DFT results

We ran r²SCAN+D3(BJ) on a neutral vacant Y site (VY) (next to 1 Ge and 6 Pd) in Y4Pd3Ge [#25] (32-atom simulation cell) and found that its density of states within about 0.4 eV of the Fermi level is 0.545 states/eV per atom.
When a Co dopant on a Ti site (CoTi) in cubic perovskite SrTiO3 (on 1 of 8 sublattice sites) is calculated with LDA, the net spin moment of the cell is 1 μB and the largest spin moment on one atom is 0.648 μB.
When ordered PtCoSi0.5Ge0.5 [#99] is calculated with SevenNet-l3i5 (machine-learned potential), the formation energy is -0.5 eV/atom.
When a neutral Mg-on-Te antisite (MgTe) (site 4 of 4) in Mg2Zn5Te7 [#44] (28 atoms per supercell, pure elements as reference) is calculated with GGA-PBEsol, the formation energy is 3.1 eV.
We ran HSE on a (001)-oriented surface of Ca2RhF8 [#12] (4.2 Å thin film) and found that its mean distance to the nearest neighbour is 1.988 Å, its distance between the film's outermost nuclei is 3.154 Å and its shortest distance between two atoms is 1.875 Å.
We ran GGA-PBEsol on a (100)-oriented surface of Ti2PdNi2 [#127] (6.7 Å thin film) and found that its surface energy is 2.4 J/m2.
When TlIn2N3O6 [#5] is calculated with MACE-MPA-0 (machine-learned potential) (remark: doubtful: it relaxed to a cell whose proportions differ from the given one's by over 8%), the formation energy is -0.5 eV/atom.
We ran GGA-PBEsol on Bi substituting for Hf in HfPtSi [Pnma] (1 in 8) and found that its substitution energy is 4.5 eV.
When SrMg9Y2 [C2/m] is calculated with optPBE-vdW, the density of states within about 0.4 eV of the Fermi level is 0.834 states/eV per atom.
We ran TASK on Al3PAsSb [#20] and found that its mean electron effective mass is 0.31 m_e.
We ran r²SCAN+rVV10 on a (100)-oriented surface of Pb3CdS4 [#44] (6.1 Å thin film) and found that its ionization energy is 4.9 eV.
We ran r²SCAN on a Zn dopant on a Ni site (ZnNi) in TiNiGe [#189] (dopant: Zn, 11.1%) and found that its lattice constant a is 6.227 Å, its lattice constant c is 3.724 Å, its mean distance from the doped site to its 12 nearest neighbours is 2.721 Å and its change in volume per atom is 1.164 %.
When a (10-10)-oriented surface of InGa3Al2N6 [#157] (14.5 Å thin film) is calculated with HSE, the electron affinity is 3.5 eV.
We ran GGA-PBEsol on the (100) surface of Ag4In5 [C2/m] (5.0 Å film) and found that its mean distance to the nearest neighbour is 2.889 Å, its distance between the film's outermost nuclei is 4.698 Å and its shortest distance between two atoms is 2.828 Å.
We ran r²SCAN on MgBeSi2As4 [#82] and found that its bulk modulus is 74 GPa.
When a Cu dopant on an In site (CuIn) (site 2 of 2) in InSb-IV [#63] (on 1 of 12 sublattice sites) is calculated with HSE, the density of states within about 0.4 eV of the Fermi level is 0.311 states/eV per atom.
We ran r²SCAN on Pt substituting for Pd in TaPdCu4 [F-43m] (1 in 4) and found that its lattice constant a is 6.745 Å, its mean distance from the doped site to its 16 nearest neighbours is 2.826 Å and its change in volume per atom is -0.051 %.
We ran LDA on SrAuIn2Ge [I4mm] and found that its density of states within about 0.4 eV of the Fermi level is 0.290 states/eV per atom.
When a (001)-oriented surface of tetragonal YC2 (12.3 Å thin film) is calculated with r²SCAN, the theoretical band gap is 0.0 eV. As measured, bulk YC2 (I4/mmm) has a band gap of 0 eV (a metal, no gap).
We ran HSE on a (10-10)-oriented surface of LaScNi2Sn2 [#164] (11.5 Å thin film) (remark: doubtful: it includes the strain energy of another functional's geometry) and found that its surface energy is 1.7 J/m2.
When a (110)-oriented surface of NbRhAu [#107] (7.1 Å thin film) is calculated with HISS (remark: doubtful: it includes the strain energy of another functional's geometry), the surface energy is 1.8 J/m2.
We ran TM on a Re dopant on a Zr site (ReZr) in rock-salt ZrN [#225] (on 1 of 16 sublattice sites) and found that its density of states within about 0.4 eV of the Fermi level is 0.349 states/eV per atom.
When C substituting for N (next to 1 Ga, 2 Sn and 1 Zn) in Zn3Ga2Sn3N8 [P-4] (12.5% C) is calculated with r²SCAN, the lattice constant a is 4.703 Å, the lattice constant c is 9.441 Å, the mean distance from the doped site to its 4 nearest neighbours is 2.066 Å and the change in volume per atom is 0.741 %.
We ran r²SCAN+rVV10 on the (010) surface of La3NiSi3 [Imm2] (4.3 Å film) and found that its theoretical band gap is 0.0 eV.
We ran r²SCAN+D3(BJ) on a Se dopant on a Br site (SeBr) in PtBr2I2 [#12] (on 1 of 10 sublattice sites) and found that its theoretical gap between filled and empty levels is 0.138 eV.
When a Ti dopant on an In site (TiIn) in ordered In0.25Al0.75P [#160] (on 1 of 4 sublattice sites) is calculated with r²SCAN, the net spin moment of the cell is 1 μB and the largest spin moment on one atom is 0.741 μB.
When a Ge dopant on a Sb site (GeSb) in CaFe4Sb12 [#204] (on 1 of 24 sublattice sites) is calculated with r²SCAN (remark: doubtful), the lattice constant a is 9.165 Å, the mean distance from the doped site to its 2 nearest neighbours is 2.483 Å and the change in volume per atom is 0.156 %.
We ran GGA-PBEsol on Rb2PdH2 [#139] and found that its elastic Debye temperature is 166.9 K.
We ran GGA-PBEsol on SrSeV2O8 [#12] and found that its volume is 15 Å³/atom.
We ran GGA-PBEsol on a (0001)-oriented surface of IrPt3Sb8 [#148] (11.2 Å thin film) and found that its surface energy is 1.1 J/m2.
When a thin film exposing the (110) face of VPt3Zn2 (~8 Å slab cut parallel to {110} of the tetragonal parent structure, with Pd occupying the outermost Pt sites) is calculated with HSEsol, the work function is 4.5 eV.
We ran r²SCAN on a neutral Ni vacancy (site 1 of 3) in Ca2Ni4InSb3 [P-4m2] (30-atom cell) and found that its density of states within about 0.4 eV of the Fermi level is 0.535 states/eV per atom.